Crystal; Space group; Functional; Result; measured
Yb2Ti2O7; Fd-3m; PBE+D3; a-axis lattice constant 10.050 angstrom; a = 10.02 Å (cubic pyrochlore, 250 K, neutron powder diffraction)
AuCu3-type LuPd₃; -; AM05; a-axis lattice constant 4.018 angstrom; a = 4.036 Å (diffraction)
SrGa₂S₄; Fddd; revTPSS; "a-axis lattice constant 12.250 angstrom; unit-cell parameter b 20.536 angstrom; lattice parameter c 21.036 angstrom"; a = 12.222, b = 20.501, c = 20.843 Å (orthorhombic layered, single crystal, 293 K, Fddd setting, single-crystal XRD, on the paper's own axes)
Rb₄Ge(P₂S₆)₂; C2/c; DFT-HSE06; "a-axis lattice constant 12.848 angstrom; unit-cell parameter b 8.365 angstrom; lattice parameter c 24.070 angstrom; angle β between lattice vectors a and c 101.94 deg"; -
W₅B₂₁; P6₃/m; DFT-HSE06; "a-axis lattice constant 8.947 angstrom; lattice parameter c 6.323 angstrom"; -
MnIrSn; F-43m; vdW-DF2; a-axis lattice constant 6.334 angstrom; a = 6.182 Å (diffraction)
YAP (YAlO₃); -; r2SCAN+D4; "a-axis lattice constant 5.311 angstrom; unit-cell parameter b 7.361 angstrom; lattice parameter c 5.170 angstrom"; a = 3.68 Å (perovskite, cubic or pseudocubic cell, on the paper's own axes)
1T-TiTe₂; P3̄m1; DFT-PBEsol; "a-axis lattice constant 3.699 angstrom; lattice parameter c 6.430 angstrom"; a = 3.764 Å (CdI2 type, X-ray diffraction)
BGO (Bi₄Ge₃O₁₂); -; SCAN; a-axis lattice constant 10.509 angstrom; a = 10.497 Å (diffraction)
CrSi; P213; vdW-DF3-opt2; a-axis lattice constant 4.574 angstrom; a = 4.629 Å (B20 (FeSi type), X-ray diffraction)
InF₃; R3̄c; PBE+D3; "a-axis lattice constant 5.336 angstrom; lattice parameter c 14.725 angstrom"; a = 5.419, c = 14.43 Å (VF3 type)
NiB; Cmcm; DFT-PBEsol; "a-axis lattice constant 2.892 angstrom; unit-cell parameter b 7.311 angstrom; lattice parameter c 2.971 angstrom"; a = 2.93 Å (oC8, on the paper's own axes)
Rb₂AgVS₄; Fddd; DFT-PBE; "a-axis lattice constant 5.834 angstrom; unit-cell parameter b 13.752 angstrom; lattice parameter c 23.774 angstrom"; a = 5.82, b = 13.359, c = 23.184 Å (diffraction, on the paper's own axes)
Cu₆Sn₅; C2/c; AM05; "a-axis lattice constant 10.957 angstrom; unit-cell parameter b 7.240 angstrom; lattice parameter c 9.731 angstrom; angle β between lattice vectors a and c 98.52 deg"; a = 11.022, b = 7.282, c = 9.827 Å (on the paper's own axes)
demicheleite-(Cl) (BiSCl); Pnma; HSE06+D3; "a-axis lattice constant 7.673 angstrom; unit-cell parameter b 3.953 angstrom; lattice parameter c 9.676 angstrom"; a = 7.75, b = 3.994, c = 9.976 Å (powder X-ray diffraction, on the paper's own axes)
Ba₂B₁₀O₁₇; P1̄; vdW-DF3-opt2; "a-axis lattice constant 6.720 angstrom; unit-cell parameter b 9.818 angstrom; lattice parameter c 9.982 angstrom; angle between the b and c axes 77.19 deg; angle β between lattice vectors a and c 83.36 deg; unit-cell parameter γ 73.68 deg"; -
barite (BaSO₄); -; revPBE+D3; "a-axis lattice constant 8.921 angstrom; unit-cell parameter b 5.520 angstrom; lattice parameter c 7.212 angstrom"; a = 8.881 Å (synchrotron powder XRD, on the paper's own axes)
PdSe; P42/mbc; B3LYP; "a-axis lattice constant 11.867 angstrom; lattice parameter c 7.205 angstrom"; a = 11.565, c = 6.998 Å
Fe₂As; P4/nmm; AM05; "a-axis lattice constant 3.543 angstrom; lattice parameter c 5.778 angstrom"; a = 3.627, c = 5.973 Å (Cu2Sb type)
β-Ga₂Se₃; Cc; MS2; "a-axis lattice constant 6.725 angstrom; unit-cell parameter b 11.801 angstrom; lattice parameter c 6.684 angstrom; angle β between lattice vectors a and c 108.66 deg"; a = 6.66 Å (diffraction structure determination, on the paper's own axes)
rock-salt TmAs; -; r2SCAN+rVV10; a-axis lattice constant 5.693 angstrom; a = 5.711 Å (NaCl type)
LiNO₃; R3̄c; B3LYP; "a-axis lattice constant 4.722 angstrom; lattice parameter c 15.389 angstrom"; a = 4.692, c = 15.206 Å (calcite type (NaNO3 structure), hexagonal cell, 293 K)
B2 ScIr; Pm3̄m; rVV10; a-axis lattice constant 3.250 angstrom; a = 3.206 Å (diffraction)
CrF3; R-3c; DFT-r2SCAN; "a-axis lattice constant 4.959 angstrom; lattice parameter c 13.245 angstrom"; a = 4.98, c = 13.22 Å (trigonal)